First-principles data

Task: estimate the r²SCAN result for monoclinic Pb2U3O11 in Cm.
Answer: modulus of elasticity in shear 34 GPa and elastic modulus 89 GPa

Q: What does r2SCAN+rVV10 give for rhombohedral In4SnSe2S6 in R3m?
A: The net spin moment is 0.00 μ_B/atom.

Task: estimate the r²SCAN result for Ti4Au4N3 in P4/mmm (remark: the magnetic order is undecided).
Answer: maximum magnetic moment on an individual atom 0.86 μB, magnetisation μ0M 0.00 T, unsigned degree of spin polarisation at EF 0.00 % and ferromagnetic stabilization energy relative to the lowest competing magnetic order -3 meV per magnetic atom

Q: What does r²SCAN give for zircon-type ScVO4 in I4_1/amd?
A: The ρ_calc is 3.78 g/cm³, the formation energy with respect to competing phases is -55 meV per atom and the cohesive energy Ec is 6.47 eV atom⁻¹.
When ScVO4 (I41/amd) is measured, the density is 3600 kg/m³, or 3.6 g/cm³.

Q: What does r²SCAN give for orthorhombic Ag4Hg4V3O12(AsO4) in Cmc2_1?
A: The theoretical energy gap is 1.59 eV.

Q: What does r2SCAN+U+rVV10 give for triclinic CuSeO4 in P-1?
A: The maximum magnetic moment on an individual atom is 0.74 μB, the magnetisation μ0M is 0.00 T and the ferromagnetic stabilization energy relative to the lowest competing magnetic order is -14 meV per magnetic atom.
In experiments on CuSeO4 (Pnma), the ordered moment is 0.9 μB (for Cu, give or take 0.1, at 7.2 K, by neutron diffraction, on a powder).

Task: estimate the r²SCAN result for ZnAl12 in P63/m.
Answer: modulus of elasticity in shear 42 GPa and elastic modulus 108 GPa

Task: estimate the r2SCAN+rVV10 result for tetragonal Cu2MgHfTe4 in P-42m.
Answer: net spin moment 0.00 μ_B/atom

Q: What does r²SCAN give for triclinic Pt14CuGe in P-1?
A: The modulus of elasticity in shear is 53 GPa and the elastic modulus is 149 GPa.

Task: estimate the r2SCAN+rVV10 result for rhombohedral Sr6Ca2As2Te5 in R-3m.
Answer: net spin moment 0.00 μ_B/atom

Q: What does HSE give for rock-salt CaS?
A: The theoretical energy gap is 3.38 eV.
Measurements on it find a band gap of 4.43 eV (NaCl type, single crystal, 2 K, indirect, X conduction band to Gamma valence band).

Task: estimate the r²SCAN result for PtGe in P63/mmc.
Answer: modulus of elasticity in shear 49 GPa and elastic modulus 135 GPa

Task: estimate the r2SCAN+U result for tetragonal MgNiSiO4 in P4_122.
Answer: incompressibility 207 GPa

Task: estimate the r2SCAN+rVV10, without spin-orbit coupling, over all directions result for monoclinic ZnTi2O2(AsO4)2 in P2_1/c.
Answer: me* 6.30 m_0

Task: estimate the r²SCAN result for the (10-14) surface of Li3Ta8Co8Ga3Sn5 in R3m (no spin) (remark: may be polar).
Answer: surface energy γ 2.31 J m⁻²

Q: What does HSE give for ThTi2O6 in C2/c (no spin)?
A: The atomic volume is 12.1 A^3/atom.
Experiment gives ThTi2O6 (C2/c) a volume of 12.11 Å³/atom (diffraction).

Q: What does r²SCAN give for bismuthinite (Bi2S3) in Pnma?
A: The net spin moment is 0.00 μ_B/atom.

Q: What does r2SCAN+U give for triclinic K7Mo3O13 (100) in P-1 (on: anion)?
A: The anion-site hydrogen adsorption energy ΔE_ads is -2.81 eV.

Q: What does r²SCAN give for ZrSi in Fm-3m?
A: The net spin moment is 0.00 μ_B/atom.

Q: What does r²SCAN give for monoclinic Gd8AgGa7O24 in P2_1/c?
A: The atomic volume is 11.5 A^3/atom.

Task: estimate the an optimally tuned hybrid (PBE-based) result for orthorhombic Li6TeS2 in Immm.
Answer: SR exact-exchange weight from optimal tuning 45.2 % and Wannier spread Ω of the orbital used for tuning 2.70 Å²

Q: What does r2SCAN+rVV10 give for cubic Na3Ba2Th3F18 (211) in Im-3m?
A: The surface energy γ is 0.79 J m⁻².

Q: What does r²SCAN give for cubic PbIr2S4 in Fd-3m?
A: The heat of formation is -0.42 eV atom⁻¹.

Task: estimate the the study of doping limits (r2SCAN, against HSE06's band edges) result for tetragonal LiSrCuGeSe4 in I-4.
Answer: VBM-referenced Fermi energy at the hole-doping limit -0.21 eV and E_CBM − E_pin for n-type doping 0.98 eV